Calculated properties

lithium orthotantalate (I-43m) | r²SCAN | cell volume per atom: 9.3 A^3/atom; vs measured: Li3TaO4 (C2/c): volume 9.43 Å³/atom (293 K, diffraction)
AsFeNi (P-62m) | TM (remark: doubtful) | cell volume per atom: 12.1 A^3/atom